r2SCAN-L gives Pt substituting for Au (PtAu) (next to 4 In and 4 Sb) in trigonal gold indium bismuth antimonide (Au₃In₃BiSb₂) [#156] (1 in 12) (remark: doubtful: it includes the strain energy of another functional's geometry) a substitution energy of -0.98 eV.
HSE06 predicts that the (010) surface of SrWO4 [Cmc21] (14.5 Å film) has a theoretical band gap of 3.79 eV.
PBEsol+DMFT predicts that rhombohedral intermetallic Ta₅Mo₂ [#166] has a theoretical band gap of 0.00 eV.
HSE06 predicts that Cd substituting for Au (CdAu) in cubic gold chromium gallium sulfide (AuCr₄GaS₈) [#216] (1 in 4) (remark: not the ground state) has a density of states within about 0.4 eV of the Fermi level of 0.059 states/eV per atom, a net spin moment of the cell of 47 μB and a largest spin moment on one atom of 2.896 μB.
AM05 predicts that triclinic CuZn₂P₂O₈ [#2] has a largest spin moment on one atom of 0.569 μB.
r²SCAN gives orthorhombic intermetallic TaRh [#51] a density of states within about 0.4 eV of the Fermi level of 0.783 states/eV per atom.
HSE06 predicts that the (001) surface plane of tetragonal intermetallic CaIn₂Ir₄Sn₄ [#121] (14.5 Å film) has a density of states within about 0.2 eV of the Fermi level of 0.364 states/eV per atom.
LDA gives the (110) surface plane of tetragonal intermetallic TaPd [#123] (9.8 Å film) a work function of 4.57 eV.
r²SCAN predicts that Cr substituting for V in V3Te [Pm-3n] (1 in 24) has a density of states within about 0.4 eV of the Fermi level of 0.636 states/eV per atom.
MACE-MPA-0 (machine-learned potential) predicts that the (100) surface of HfVO4 [C2/m] (12.1 Å film) has a surface energy of 0.89 J/m².
LDA predicts that an atomically thin sheet of monoclinic molybdenum rhenium selenide (Mo₂ReSe₆) [#8] (2 layers) has a density of states within about 0.2 eV of the Fermi level of 0.492 states/eV per atom.
r²SCAN predicts that cubic intermetallic VNi₂Ga [#225] has a density of states within about 0.4 eV of the Fermi level of 0.869 states/eV per atom.
GAM gives the (112̄0) surface plane of rhombohedral Cd₂Zn₂S₃Te [#160] (8.1 Å film) an ionization potential of 5.47 eV.
HSE06 predicts that hexagonal barium aluminum oxide (BaAl₂O₄) [#182] has a theoretical band gap of 5.60 eV. When BaAl2O4 (P63) is measured, the optical gap is 6.5 eV (roughly, at 10 K, by ultraviolet excitation spectroscopy, on a powder).
r²SCAN gives the (112̄0) surface plane of rhombohedral intermetallic LaRhCuZn [#160] (6.4 Å film) a density of states within about 0.2 eV of the Fermi level of 0.477 states/eV per atom.
v2-sregTM gives orthorhombic intermetallic Ru₂PtCuAl₂ [#65] a density of states within about 0.4 eV of the Fermi level of 0.777 states/eV per atom.
r2SCANh predicts that Ru substituting for Fe (RuFe) in rhombohedral lithium lanthanum iron oxide (LiLa₂FeO₆) [#148] (1 in 4) (remark: not the ground state) has a theoretical widest gap near the Fermi level of 2.007 eV, a theoretical gap between filled and empty levels of 2.007 eV, a net spin moment of the cell of 12 μB and a largest spin moment on one atom of 2.622 μB.
PBEsol gives the (001) surface plane of K2NiF4-type K₂ZnF₄ (13.0 Å film) an ionization potential of 5.39 eV.
r²SCAN gives tetragonal lutetium tantalum oxide (LuTaO₄) [#88] (remark: doubtful) a mean electron effective mass of 2.05 electron masses.
MACE-MPA-0 (machine-learned potential) predicts that tetragonal KLaZrSnO₆ [#82] (remark: doubtful: the cell and its end members may not have kept one structure) has an energy of mixing from KLaSn2O6 and KLaZr2O6 in the I-42m structure of -13.31 meV/atom.
HSE06 predicts that the (11-20) surface of HgSnSe [P3m1] (10.3 Å film) has a mean distance to the nearest neighbour of 2.823 Å, a distance between the film's outermost nuclei of 9.098 Å and a shortest distance between two atoms of 2.692 Å.
optPBE-vdW gives chalcopyrite CuInTe₂ a volume of 31.8 Å³ per atom. In the lab, it shows a volume of 29.33 Å³/atom (diffraction).
MS-PBEl gives a neutral Zr vacancy defect (VZr) (site 2 of 3) in trigonal hafnium zirconium carbide (Hf₅Zr₃C₈) [#156] (48-atom cell) a density of states within about 0.4 eV of the Fermi level of 0.242 states/eV per atom.
r2SCAN+SOC gives the (001) surface plane of tetragonal intermetallic NbW [#129] (19.4 Å film) a density of states within about 0.2 eV of the Fermi level of 0.883 states/eV per atom.